Crystal, Symmetry, Case, lab value, Theory, Remark, Result
(101)-oriented PbYb surface, P4/mmm, thickness t = 13.8 Å, -, DFT-r2SCAN, doubtful, density of states within about 0.2 eV of the Fermi level 1.432 states/eV per atom
TiHf2S4Se2, -, "neutral S monovacancy (V_{S}) (next to 3 Hf) in a sheet, 27-site supercell", -, optPBE-vdW, doubtful, work function 5.3 eV
Nb2V2C3, C2/m, "(001) surface, 14.9 Å film", -, DFT-PBEsol, -, surface energy 2.5 J/m2
Al6Cu5Rh, Cmmm, -, -, r2SCAN+D3(BJ)-ATM+SOC, -, density of states within about 0.4 eV of the Fermi level 0.173 states/eV per atom
ZrTe (zirconium monotelluride), -, "neutral Zr antisite on the Te site (Zr_{Te}) in a sheet, 36-site supercell", -, DFT-HSE06, doubtful, computed gap between filled and empty levels 0.191 eV; net spin moment of the cell 2 μB
Sr3TaNbO8, R3m, -, -, G0W0+BSE, -, binding energy of the lowest direct exciton 0.796 eV; energy of the lowest bright exciton 5.680 eV; reflectance at 589 nm 9.669 %; refractive index at 589 nm 1.903
(10-11)-oriented In2Au4Sb surface, R-3m, thickness t = 9.4 Å, -, DFT-r2SCAN, -, mean distance to the nearest neighbour 2.782 Å; distance between the film's outermost nuclei 8.021 Å; shortest distance between two atoms 2.728 Å
La3Ga3Ge, Imm2, "(010) surface, 6.6 Å film", -, DFT-r2SCAN, -, mean distance to the nearest neighbour 2.788 Å; distance between the film's outermost nuclei 4.471 Å; shortest distance between two atoms 2.478 Å
SnPdTi6, Pm-3, "W on the Ti site (W_{Ti}), 1 of 24 replaced", -, DFT-PBEsol, -, substitution energy 0.4 eV
(110)-oriented NiCo2Fe surface, P4mm, thickness t = 5.2 Å, -, DFT-PBEsol, -, work function 4.8 eV
(11-20)-oriented BiKSeTe surface, R3m, thickness t = 4.4 Å, -, DFT-HSE06, -, mean distance to the nearest neighbour 2.852 Å; distance between the film's outermost nuclei 2.364 Å; shortest distance between two atoms 2.646 Å
(11-20)-oriented ZnRbP surface, P63/mmc, thickness t = 8.1 Å, -, optPBE-vdW, doubtful: it includes the strain energy of another functional's geometry, surface energy 0.5 J/m2
(001)-oriented V5Se2S2 surface, C2/m, thickness t = 19.3 Å, -, DFT-PBEsol, -, surface energy 0.9 J/m2
Mn2ScYCSi2, Cm, "Ni on the Mn site (Ni_{Mn}) (site 1 of 2), 1 of 8 replaced", -, DFT-HSE06, -, density of states within about 0.4 eV of the Fermi level 0.412 states/eV per atom; spin polarisation near the Fermi level 12.03 %; net spin moment of the cell 18.31 μB; largest spin moment on one atom 2.892 μB
Ir12Fe2CrTa, Pmm2, -, -, DFT-PBEsol, not the ground state, net magnetic moment 0.4 μB/atom
(001)-oriented InBiSe3 surface, Pnma, thickness t = 13.5 Å, -, r2SCAN+SOC, doubtful: it includes the strain energy of another functional's geometry, surface energy 0.1 J/m2
CrNaRb2F6, Fm-3m, -, -, HISS, -, largest spin moment on one atom 2.593 μB
La2GdO3, -, "film, in (10-10) orientation,, thickness ≈ 9 Å, indices referred to the ordered cell", -, DFT-r2SCAN, -, density of states within about 0.2 eV of the Fermi level 0.301 states/eV per atom; spin polarisation near the Fermi level 10.77 %; largest spin moment on one atom 6.961 μB
rutile germanium dioxide, P42/mnm, "vanadium on the Ge site, 1 of 8 replaced", -, mTASK, -, net spin moment of the cell 1 μB; largest spin moment on one atom 1.122 μB
BiNbO4, P-1, -, "optical gap = 3.36 eV (at an unstated temperature, by diffuse reflectance, on a polycrystal)", DFT-HSE06, -, computed widest gap near the Fermi level 3.960 eV; computed gap between filled and empty levels 3.960 eV
AlZnAgSc, F-43m, -, -, DFT (LDA), -, density of states within about 0.2 eV of the Fermi level 0.306 states/eV per atom; mean Fermi velocity 7.880 10⁵ m/s
Pt2Se3Te, P2/m, "neutral Se monovacancy (V_{Se}) (site 3 of 3), 24-atom cell, μi = μi(pure element)", -, rVV10, -, formation energy 1.8 eV
Ta2Nb2Ir, Fmmm, -, -, MACE-MPA-0 (machine-learned potential), -, volume 17 Å³/atom
WCr2, I4/mmm, "(001) surface, 8.8 Å film", -, PBEsol+DMFT, -, largest lasting moment of a d shell in the paramagnet 2.213 μB; largest instantaneous moment of a d shell 2.932 μB
MoP2 (molybdenum diphosphide), Cmc21, -, -, rev-vdW-DF2, -, density of states within about 0.4 eV of the Fermi level 0.186 states/eV per atom
BaAgAlGe2, I-4m2, "neutral Ge-on-Al antisite, 25-atom cell, from the pure elements", -, DFT-r2SCAN, -, formation energy 0.6 eV
VCr, Fd-3m, "(111) surface, 13.3 Å film", -, r2SCAN+rVV10, -, work function 4.2 eV
Hf6O, P-31m, "neutral H interstitial (H_{i}), 28-site supercell", -, DFT-r2SCAN, -, largest shift of a host atom 0.026 Å
(010)-oriented HgCdBeTe3 surface, Cm, thickness t = 8.7 Å, -, DFT-HSE06, -, computed smallest direct gap 2.150 eV
Ti5Si, Cmmm, "Mn substituting for Ti (site 1 of 3), 1 in 30", -, MS-PBEl, -, density of states within about 0.4 eV of the Fermi level 1.232 states/eV per atom
Sr2Au3Ga6, P-62m, "(10-10) surface, 20.3 Å film", -, DFT-HSE06, -, work function 3.4 eV
(010)-oriented PdNb3 surface, Cmmm, thickness t = 6.6 Å, -, DFT-r2SCAN, -, computed band gap 0.0 eV